Calculated properties

As measured, AuTi (Pm-3m) has a volume of 17.23 Å³/atom (diffraction). At the WC level, B19 AuTi (remark: doubtful) shows a volume per atom of 16.5 Å³ per atom.
At the r2SCAN level, SnPbTeSe [Pm, #6] (superlattice with a 1 + 1 repeat) shows a volume per atom of 32.7 Å³ per atom.
At the PBEsol level, W2TiTa [P4/mmm, #123] (superlattice with a 1 + 1 repeat) shows a volume per atom of 16.1 Å³ per atom.
According to r2SCAN, InAu3Sb2 [I4/mmm, #139] has a volume per atom of 23.2 Å³ per atom.
According to SG4, WTaHf2Si2 [Pmn21, #31] (superlattice with a 2 + 2 repeat) has a volume per atom of 16.7 Å³ per atom.
At the HSE06 level, MgCa2Ba [P4mm, #99] shows a volume per atom of 43.2 Å³ per atom.
According to PET-OMat-S+D3(BJ) (machine-learned potential), Ga4TeSeS2 [P3m1, #156] (superlattice with a 2 + 2 repeat) has a volume per atom of 24.3 Å³ per atom.
At the PBEsol level, InGaV2O8 [P2] (1 + 1 superlattice) shows a volume per atom of 10.3 Å³ per atom.
According to HSE06, SnZnAsP [P-4, #81] (superlattice with a 2 + 2 repeat) has a volume per atom of 24.1 Å³ per atom.
At the PET-OMat-S (machine-learned potential) level, CrZnN2 [P63mc, #186] shows a volume per atom of 9.3 Å³ per atom.
At the PBEsol level, PtNiTiSc3 [P4/mmm, #123] (superlattice with a 1 + 1 repeat) (remark: doubtful) shows a volume per atom of 17.5 Å³ per atom.
At the vdW-DF3-opt2 level, CuPtCo2O4 [P2/c] (2 + 2 superlattice) shows a volume per atom of 10.1 Å³ per atom.
According to HSE06, Pt3Ni3Ti4 [Amm2, #38] (superlattice with a 1 + 1 repeat) has a volume per atom of 14.2 Å³ per atom.
According to PET-OMat-S (machine-learned potential), NiFe3 [C2/m, #12] has a volume per atom of 11.5 Å³ per atom.
At the r2SCAN level, YMg2Ge2 [I4/mmm, #139] shows a volume per atom of 20.9 Å³ per atom.
According to PET-OMAD-S (machine-learned potential), YSiGe [P6/mmm, #191] (superlattice with a 3 + 3 repeat) has a volume per atom of 19.8 Å³ per atom.